* Mg2Pd3Sb (magnesium palladium antimonide) (C2/m, no. 12): r²SCAN lattice constant a 7.870 angstrom, b-axis length 4.555 angstrom, lattice constant c 5.548 angstrom, crystallographic density Dx 8.176 g cm⁻³, average nearest-neighbor distance ⟨dNN⟩ 2.743 angstrom, average distance between Sb and its 8 nearest neighbours 2.785 angstrom
* BeMg3Te4 (beryllium magnesium telluride) (P-43m, no. 215): BEEF-vdW V/N 31.6 Å^3/atom
* Mg6Al2N (magnesium aluminum nitride) (Fm-3m, no. 225): HSE bulk elastic modulus 57 GPa
* AsGa3InP3 (P3m1, no. 156): HSE V/N 22.3 Å^3/atom
* Cl6Cs2GeMg (Fm-3m, no. 225): r²SCAN me* 0.45 m0
* La2AgSi (lanthanum silver silicide) (Fm-3m, no. 225): GGA-PBEsol density of states within about 0.2 eV of the Fermi energy 0.935 states/eV per atom, average Fermi velocity 2.441 10⁵ m/s, G_VRH 20.10 GPa, VRH Young's modulus 54.64 GPa, elastic constant C11 81.43 GPa, elastic constant C12 56.34 GPa
* ordered Sn0.2Ge0.8 (R3m, no. 160), -1.6% uniaxial deformation along [0001]: HSE computed E_gap 0.00 eV
* CaMgSSe (Amm2, no. 38), -2.4% uniaxial deformation along [010]: GGA-PBEsol V/N 23.1 Å^3/atom
* CaAuSb (calcium gold antimonide) (P63mc, no. 186), +2.4% uniaxial deformation along [1-100]: r²SCAN V/N 25.2 Å^3/atom; vs expt.: unstrained CaAuSb (P63/mmc): volume 23.85 Å³/atom (diffraction)
* Sc-Nb-In compound ScNbIn (I4mm, no. 107): r²SCAN+SOC V/N 20.8 Å^3/atom
* Nb-Cu compound Nb3Cu (Cmmm, no. 65): GGA-PBEsol bulk elastic modulus 176 GPa
* ordered Cs0.5Rb1.5Se (P-4m2, no. 115): r²SCAN hole effective mass (harmonic mean over directions) 2.291 m0